First-principles data

When SnGeSi4 (space group Cm) is calculated with GFN1-xTB (tight binding), the V/N is 26 Å^3/atom. When TaCuAl2 (space group I-4m2) is calculated with EAM (force field) (remark: doubtful: it relaxed to a cell whose proportions differ from the given one's by over 8%), the V/N is 15 Å^3/atom. When RuSe2 (space group Pnnm) (-1.6% uniaxial strain along [010]) is calculated with PBEsol, the V/N is 18 Å^3/atom. In experiments on unstrained RuSe2 (Pa-3), the volume is 17.41 Å³/atom (diffraction). We ran SevenNet-l3i5+D3(BJ) (machine-learned potential) on Mg2TiGeO6 (space group R3) and found that its V/N is 10 Å^3/atom. When ordered Ge0.625Si0.375 (space group Cm) is calculated with PET-MAD-S 1.6 (machine-learned potential), the V/N is 22 Å^3/atom. When Cu2CdSnO4 (space group C2/m) is calculated with MACE-MPA-0+D3(BJ) (machine-learned potential), the V/N is 14 Å^3/atom. We ran PBEsol on rhombohedral KNbO3 (space group R3m) (+1% uniaxial strain along [11-20]) and found that its V/N is 13 Å^3/atom. Experimentally, unstrained KNbO3 (P4mm) has a volume of 12.98 Å³/atom (diffraction). We ran PBE+D3(BJ) on HfSe2 (space group Pa-3) and found that its V/N is 23 Å^3/atom. We ran optB88-vdW on ZnCl2 (space group R-3m) and found that its V/N is 21 Å^3/atom. Measurements on ZnCl2 (P21/c) find a volume of 25.10 Å³/atom (diffraction). We ran PET-OMat-S (machine-learned potential) on Pt6Ge2Si (space group P-6) and found that its V/N is 16 Å^3/atom. We ran LDA on Al2InN3 (space group C2/m) and found that its V/N is 10 Å^3/atom. We ran PBEsol on Ge (space group P63/mmc) and found that its V/N is 18 Å^3/atom. In the lab, Ge (Fd-3m) shows a volume of 22.63 Å³/atom (298 K, diffraction). We ran PET-OMat-S (machine-learned potential) on Zr2NCl (space group P-6m2) (+2.4% biaxial strain in the (0001) plane) and found that its V/N is 16 Å^3/atom. When TiCo (space group Pm-3m) (at 8 GPa) is calculated with PBEsol, the V/N is 12 Å^3/atom. We ran GFN1-xTB (tight binding) on ordered In0.5Ga0.25Al0.25N (space group Pc) and found that its V/N is 15 Å^3/atom. We ran PBE on PtMnO4 (space group Cmmm) and found that its V/N is 10 Å^3/atom.